Calculated properties

r²SCAN predicts that kyawthuite (bismuth antimonate) has an εs of 20. When it is measured, the static permittivity is 19.3 (powder, microwave dielectric measurement).
DD-r2SCANH with spin-orbit coupling predicts that hexagonal C1 F1 O3 Sr1 Tl1 (P-6m2) has a theoretical band gap Eg of 6.1 eV.